Computed values

Ho₅Si₃C [P6₃/mcm], (11-22) surface plane
functional: r²SCAN
remark: perhaps lowered by a distortion
surface energy γ: 1.23 J m⁻²

CdMn₁₅Sr₈Sb₁₆ [Cm]
functional: r²SCAN+rVV10
site magnetic moment (max.): 4.30 μ_B
magnetisation μ_0M: 0.05 T
FM stabilisation energy against the most favourable competing order: -216 meV per magnetic atom

V₂Y₅O₁₂ [P-1]
functional: r²SCAN+U
net spin moment: 0.00 μB per atom

KSbP2S6 [P21]
functional: r²SCAN+rVV10
atomic volume: 24.4 A^3/atom
observed: volume 24.63 Å³/atom (293 K, diffraction)

Cu₂SrS₂ [I4₁/amd]
functional: r²SCAN
incompressibility: 46 GPa

Sr4As2S [I-42d], (100) surface
functional: the study of adsorption in HSE06+D4 (starting from r²SCAN's structures)
remark: at this coverage
HSE06+D4 adsorption energy of hydrogen: 0.50 eV

CaIrO3-type aluminium oxide
functional: G0W0@r²SCAN
computed G0W0+SOC direct band gap: 7.87 eV
computed G₀W₀+SOC gap difference E_g(direct) − E_g(fundamental): 0.00 eV

MAX-phase Hf₂GeC, (10-10) surface plane
functional: RPBE
ΔE_C (RPBE): 2.47 eV

Zr₂GeTe [R3m]
functional: r²SCAN
density: 7.01 g/cm³
E_hull (compound itself excluded from the hull): 24 meV per atom
cohesive energy: 5.35 eV per atom
density of states at the Fermi energy: 0.10 per eV per atom

CoBaSi₂ [Cmcm]
functional: r²SCAN
atomic volume: 20.9 A^3/atom

AgMg2AlSe4 [I-42m]
functional: r²SCAN+rVV10
density: 4.12 g/cm³
E_hull (compound itself excluded from the hull): 10 meV per atom
cohesive energy: 3.75 eV per atom

Zr₂Ca₃O₇ [Cmcm], (511) surface plane
functional: r²SCAN
surface energy γ: 1.25 J m⁻²

Zn₁₁La₃ [Immm], (112) surface plane
functional: r²SCAN+rVV10
WF: 3.13 eV

barium pyrovanadate (Ba₂V₂O₇) [P-1], Ge at the vanadium position
functional: the study of a defect (r²SCAN, against HSE06's band edges)
E_f(defect) at E_F = (E_V + E_C)/2 for the most favorable chemical potentials: 1.05 eV

V₂SnO₇ [Pa-3]
functional: r²SCAN+rVV10
net spin moment: 0.00 μB per atom

GaCu₂La₂ [Cmmm], (010) surface plane
functional: r²SCAN
surface energy γ: 1.01 J m⁻²

ZrSi2-type hafnium digermanide
functional: r²SCAN, quasi-harmonic to first order
r²SCAN orientation-averaged coefficient of linear thermal expansion at 300 K: 10.4 ppm/°C
r2SCAN average linear TEC in the range 300–1000 K: 10.8 ppm/°C
r2SCAN Grüneisen parameter γ at 300 K: 1.65
constant-volume thermal pressure coefficient at 300 K from the r2SCAN functional: 3.66 MPa/K

NiW₂B₂ [Immm]
functional: r²SCAN
elongation of the Wulff polyhedron: 1.03
flatness of the equilibrium crystal shape: 1.04
dominant facet family's share of the equilibrium crystal shape (ECS) area: 52.7 %
Wulff-averaged surface energy: 3.30 J m⁻²
5 nm particle formation energy: -0.187 eV per atom
sphericity Ψ of the equilibrium particle shape: 0.94

CeZrIn6 [P4/mmm], (100) surface
functional: GGA-PBEsol
surface energy γ: 1.01 J m⁻²

Bi₁₆Al₃₁NiP₁₆ [C2]
functional: r²SCAN+rVV10
density: 4.87 g/cm³
E_hull (compound itself excluded from the hull): 118 meV per atom
cohesive energy: 3.68 eV per atom

Mn₂PrGe₂ [I4/mmm]
functional: r²SCAN
remark: 4f levels left out
computed band gap E_g: 0.00 eV

dolomite-type barium titanium borate, (10-14) surface plane
functional: r²SCAN
surface energy γ: 0.63 J m⁻²

AlGa₃P₄ [I-42m]
functional: a search for surface states (r²SCAN)
remark: may differ on a face or cut of like energy
computed energy depth to which empty surface states extend into the bandgap: 0.48 eV
computed energy by which filled surface states extend into the bandgap: 0.00 eV
computed combined extension of occupied and unoccupied surface states into the gap: 0.48 eV

AgLaO₂ [R-3m]
functional: HSE
net spin moment: 0.00 μB per atom